Calculated properties

formula, space group, case, measured, functional, result
BiB2Se6, P-1, -, -, r²SCAN+rVV10, density ρ 4.68 g/cm^3; E_compound − E_competing phases 38 meV/atom; cohesive energy (E_coh) 3.68 eV per atom
rhombohedral InGa2, No. 166, -, -, "the learned potential PET-MAD, at its own relaxed structure and not DFT's", "V_0 (MLIP-relaxed structure) 22.00 Å^3/atom; MLIP formation energy (MLIP-relaxed structures) 0.032 eV per atom; formation energy with respect to competing phases, with relaxations and energies from the same ML interatomic potential 32 meV/atom"
monoclinic AuInHfO5, No. 14, -, -, DFT (r2SCAN), magnetization M 0.00 μB/atom
tetragonal Y2V2Ge2C, No. 139, -, -, DFT (PBEsol), shear modulus μ 81 GPa; Young's modulus 199 GPa
CaTcO3, Pnma, transition: Néel, "Néel temperature 800 K (roughly, by neutron diffraction)", "HSE06 fit to orders, Monte Carlo", Néel temperature from HSE06 energy mapping 511 K
W2RuC, P63/mmc, -, -, DFT (r2SCAN), calculated E_gap 0.00 eV
triclinic W9Se13S17, No. 1, -, -, r²SCAN+rVV10, bulk modulus K 35 GPa
orthorhombic BaHfAg4, No. 51, -, -, DFT (r2SCAN), density ρ 8.36 g/cm^3; E_compound − E_competing phases 26 meV/atom; cohesive energy (E_coh) 3.47 eV per atom; DOS at the Fermi level 0.38 per eV per atom
orthorhombic FeAsTe, No. 61, -, -, hybrid DFT (HSE06), calculated E_gap 1.73 eV
tetragonal WRuIr2, No. 123, -, -, DFT (r2SCAN), formation energy from the elements -0.28 eV per atom
orthorhombic tricopper germanide, -, without spin polarization, -, DFT (r2SCAN), calculated E_gap 0.00 eV
hexagonal AlGe5, No. 194, -, -, DFT (r2SCAN), magnetization M 0.00 μB/atom
trigonal CrFeGe, No. 164, -, -, DFT (r2SCAN), magnetization M 0.34 μB/atom
orthorhombic Mo4Fe3Si5(0 1 1), No. 38, -, -, DFT (r2SCAN), surface energy 2.04 J m-2
cubic Cu2ZnO4, No. 227, -, -, hybrid DFT (HSE06), maximum atomic magnetic moment μ_max 1.11 μ_B; μ_0M_s 0.66 T; min(E_non-FM) − E_FM 17 meV per magnetic atom
tetragonal Hf4ZrC5, No. 87, -, -, DFT (r2SCAN), magnetization M 0.00 μB/atom